DFT results

Task: estimate the B3LYP result for YScAlN₃ (#44) (remark: doubtful: the step to a band edge, which was taken from another method's bands, may not hold here).
Answer: calculated VBM–CBM gap 2.04 eV

Task: estimate the PBE result for GeZnO₂ (#156).
Answer: calculated VBM–CBM gap 0.54 eV

Q: What does HSE06 give for wurtzite CdSe (P63mc) (+1.5% biaxial strain in the (0001) plane)?
A: The calculated VBM–CBM gap is 1.58 eV.
When unstrained CdSe (hexagonal, P63mc) is measured, the band gap is 1.8 eV.

Task: estimate the LDA (VWN) result for B3 AlAs.
Answer: calculated VBM–CBM gap 1.34 eV
In the lab, it shows a band gap of 2.15 eV (zincblende, 300 K, indirect).

Task: estimate the PBEsol result for In₄Si₃O₁₂ (#220) (same cell size and shape as Bi₄Si₃O₁₂).
Answer: calculated VBM–CBM gap 0.84 eV

Q: What does PBE give for RuSe₂ (#58)?
A: The calculated VBM–CBM gap is 0.64 eV.
When RuSe2 (Pa-3) is measured, the optical gap is 1.0 eV (300 K, direct).

Q: What does PBEsol give for Sc₃In₂N₅ (#166)?
A: The calculated VBM–CBM gap is 0.60 eV.

Task: estimate the LDA result for Bi₂O₃ (#43).
Answer: calculated VBM–CBM gap 2.00 eV
As measured, Bi2O3 (α, monoclinic, P21/c) has a band gap of 2.85 eV.

Q: What does HSE06@PBE give for CaCdF₄ (#166) (+1.5% (10-10) biaxial strain)?
A: The calculated VBM–CBM gap is 6.17 eV.

Q: What does HSE06 give for GaAl₅N₃As₃ (#156)?
A: The calculated VBM–CBM gap is 0.00 eV.

Task: estimate the r²SCAN+SOC result for HgZnSe₂ (#186) (same cell size and shape as HgZnS₂).
Answer: calculated VBM–CBM gap 0.50 eV

Task: estimate the B3LYP result for Ba₄OBr₆ (#186).
Answer: calculated VBM–CBM gap 5.83 eV

Task: estimate the revTPSS result for Mg₁₀TlCd (#5).
Answer: calculated VBM–CBM gap 0.00 eV

Task: estimate the PBE result for a 2D form of VSSe.
Answer: calculated VBM–CBM gap 0.15 eV

Task: estimate the GW (G₀W₀@PBEsol) result for α-GeSe (-4.5% axial strain in the [001] direction).
Answer: calculated VBM–CBM gap 0.70 eV
Measurements on unstrained GeSe (Pnma) find a band gap of 1.2 eV (optical).

Q: What does LDA give for K4HgAs2 (R-3m)?
A: The calculated VBM–CBM gap is 0.77 eV.

Q: What does PBE give for Ge₅Si₃ (#156) (+1.6% axial strain in the [1-100] direction)?
A: The calculated VBM–CBM gap is 0.15 eV.

Task: estimate the PBEsol result for Ru2IrAg (Pmm2) (+1% biaxial strain in the (001) plane, other dimensions held).
Answer: calculated VBM–CBM gap 0.00 eV

Task: estimate the PBEsol result for Fe₃Co₂Ni (#65) (under uniaxial strain of +3% in the [100] direction, other dimensions fixed).
Answer: calculated VBM–CBM gap 0.00 eV

Task: estimate the PBE result for ScFe₆Ge₆ (#191) (shear strain of +2.25% between the [1-100] and [11-20] directions).
Answer: calculated VBM–CBM gap 0.00 eV

Q: What does WC give for ZnIn₂GeO₆ (#187)?
A: The calculated VBM–CBM gap is 0.00 eV.

Task: estimate the r2SCAN result for Li₉Si₄ (#194).
Answer: calculated VBM–CBM gap 0.00 eV

Q: What does HSE06@PBE give for tetragonal YOCl (#129) (+3% (110) biaxial strain)?
A: The calculated VBM–CBM gap is 6.50 eV.

Q: What does LDA (VWN) give for α-CsSnI₃ (#221)?
A: The calculated VBM–CBM gap is 0.36 eV.

Task: estimate the PBEsol result for Mg₅S₄Se (#160).
Answer: calculated VBM–CBM gap 2.66 eV

Task: estimate the PBEsol result for MgAl₂HfO₆ (#121).
Answer: calculated VBM–CBM gap 2.94 eV

Q: What does GW (G₀W₀@PBE) give for cubic Na₂S (under biaxial strain of +1% in the (001) plane, other dimensions fixed)?
A: The calculated VBM–CBM gap is 4.08 eV.

Task: estimate the PBE result for B₈NAs₄Sb₃ (#156).
Answer: calculated VBM–CBM gap 0.00 eV

Task: estimate the PBEsol+SOC result for zinc-blende BeO.
Answer: calculated VBM–CBM gap 6.68 eV
When BeO (P63mc) is measured, the band gap is 10.6 eV.

Q: What does PBE give for Y6ScInN8 (C2/m) (+1.5% uniaxial strain along [001])?
A: The calculated VBM–CBM gap is 0.54 eV.

Task: estimate the PBE0@PBE result for YGaAl4N6 (Cm) (-0.5% biaxial strain in the (001) plane).
Answer: calculated VBM–CBM gap 4.69 eV

Q: What does PBE+rVV10L+U give for Pb₂BiTaO₆ (#123)?
A: The calculated VBM–CBM gap is 0.00 eV.